TlSe-type In0.5Ga0.5Te (space group I4/mcm) | r2SCAN | theoretical band gap 0.06 eV
IrGeAs (space group Pmn2_1) | HSE06 | theoretical band gap 0.33 eV
CsCuO2 (space group Immm) | HSE06 | theoretical band gap 2.90 eV
CuSCN (space group P63mc) | HSE06 | theoretical band gap 3.10 eV [observed: band gap = 3.6 eV]
LiNi2FeO6 (space group R-3) | r2SCAN+U | theoretical band gap 1.33 eV
lithium iron selenide (LiFeSe2) (space group I-42d) | HSE06 | theoretical band gap 2.20 eV
Sr3SnS4 (space group R3m) | HSE06 | theoretical band gap 1.62 eV
KCuHfTeS2 (space group Cmcm) | HSE06 | theoretical band gap 0.47 eV